Crystal	Space group	System	observed	Theory	Result
hexagonal CGeV2	P63/mmc	-	-	r2SCAN meta-GGA	volume 12 Å3/atom
rhombohedral FeF3	R-3c	-	density 3.52 g/cm³ (D0_12), cohesive energy 4.25 eV per atom (heats of formation)	r2SCAN meta-GGA	density 3.66 g/cm3; energy above the convex hull of competing phases -258 meV/atom; atomization energy per atom 4.45 eV/atom
tetragonal MnSn2 (110)	I4/mcm	-	-	r2SCAN meta-GGA	surface energy γ 0.7 J/m^2
MgZnSn	F-43m	-	-	r2SCAN meta-GGA	ΔE (ZrBeSi-type phase − this phase) 126 meV/atom
Al2SiTe	P-4m2	-	-	r2SCAN+rVV10	B0 60 GPa
wollastonite-type CaGeO3	-	-	density 3.75 g/cm³ (wollastonite type)	r2SCAN meta-GGA	density 3.69 g/cm3; energy above the convex hull of competing phases 12 meV/atom; atomization energy per atom 5.42 eV/atom
RbScTe2	R-3m	-	-	r2SCAN+rVV10	net spin moment 0.0 Bohr magnetons per atom
ThRu2	Fd-3m	(311) surface	-	r2SCAN meta-GGA	workfunction 3.5 eV
FeGeO3 clinopyroxene	C2/c	-	-	r2SCAN+U	net spin moment 0.0 Bohr magnetons per atom
cubic Co2Sc	Fd-3m	-	formation enthalpy -97.49 kJ/mol (powder, direct synthesis calorimetry)	r2SCAN meta-GGA	enthalpy of formation -0.3 eV/atom
monoclinic La3Mg3Ni2	C2/m	-	-	r2SCAN meta-GGA	enthalpy of formation -0.2 eV/atom
rhombohedral FeTa	R-3m	-	-	r2SCAN meta-GGA	B0 197 GPa
monoclinic LiP3Si2	Cc	-	-	LAK	net spin moment 0.0 Bohr magnetons per atom
P4N4F8	P21/c	-	-	diffusion Monte Carlo on cohesion (with LDA's fixed nodes, against r2SCAN+rVV10)	DMC correction to the cohesive energy -0.11 eV/atom
hexagonal Mn3SiTi2 (10-12)	P63/mmc	-	-	r2SCAN meta-GGA	workfunction 3.7 eV
cubic AgAsF6	Fm-3m	-	-	r2SCAN meta-GGA	enthalpy of formation -2.1 eV/atom